First-principles data

crystal & symmetry & case & theory & remark & result & measured \\
\hline
rhombohedral CsSbI$_{6}$ & R$\bar{3}$m & - & r2SCAN meta-GGA & - & crystal density 4.641 g cm⁻³; nearest-neighbor distance averaged over all atoms 3.029 Å; a-axis length 11.46 Å; unit-cell parameter c 9.587 Å; mean radius of the first coordination shell around the iodine site 2.905 Å & - \\
orthorhombic ScMoN$_{3}$ & Ama2 & on the lattice of YMoN3 & r2SCAN meta-GGA & - & nearest-neighbor distance averaged over all atoms 1.912 Å; ⟨d$_{NN}$⟩ (Sc site, 6-fold coordination) 2.292 Å & - \\
orthorhombic ZrTiCo$_{2}$Si$_{2}$ & Imma & - & SevenNet-0 (machine-learned potential) & - & mean atomic volume 14 Å³/atom & - \\
TaAg2In & P2/m & - & vdW-DF & - & mean atomic volume 20 Å³/atom & - \\
rhombohedral Ba$_{2}$CoSn & R3m & - & DFT-LDA & doubtful & mean atomic volume 36 Å³/atom & - \\
monoclinic VNi & P2$_{1}$/m & +1.6% uniaxial strain along [010] & OFR2 & - & near-Fermi-level density of states (DOS, window half-width ≈ 0.2 eV) 1.222 states/eV per atom; average v$_{F}$ 2.486 10⁵ m/s; strain energy 2.701 meV per atom; uniaxial stress (tension positive) 4.986 GPa & - \\
FeNi5 & P-6m2 & - & DFT (PBEsol) & - & calculated band gap E$_{g}$ 0.0 eV & - \\
trigonal Sc$_{2}$AgGa$_{3}$ & P3m1 & - & WC & - & near-Fermi-level density of states (DOS, window half-width ≈ 0.2 eV) 0.292 states/eV per atom & - \\
monoclinic Sr$_{2}$RuCdO$_{6}$ & C2/m & - & BLYP+U & - & magnetic moment per atom 0.2 μ_B/atom & - \\
Cd2Sn3O8 & C2/m & - & r2SCAN meta-GGA & - & formation energy per atom -1.7 eV/atom & - \\
tetragonal Nb$_{2}$CoRh$_{5}$ & I4/mmm & - & DFT (PBEsol) & - & mean atomic volume 14 Å³/atom & - \\
trigonal MgBe$_{5}$S$_{2}$Te$_{4}$ & P3m1 & -3% uniaxial strain along [0001] & HSE06 hybrid DFT & - & calculated band gap E$_{g}$ 1.6 eV & - \\
2H-molybdenum ditelluride & P6$_{3}$/mmc & - & PBEsol+DMFT & - & largest screened d-shell local moment in the paramagnetic phase 0.000 μB; largest equal-time local magnetic moment of any d shell 1.793 μB & - \\
SrZn2 & P6/mmm & - & SevenNet-0 (machine-learned potential) & - & mean atomic volume 26 Å³/atom & SrZn2 (Imma): volume = 24.28 Å³/atom (diffraction) \\
rhombohedral Sc$_{2}$ZnO$_{4}$ & R3m & - & vdW-DF-cx+U & - & electron band mass 0.81 m0 & - \\
trigonal Mg$_{2}$HgZn$_{3}$Te$_{6}$ & P3m1 & - & DFT (PBEsol) & doubtful & direction-averaged optical dielectric constant 8.667; directionally averaged long-wavelength refractive index 2.944 & - \\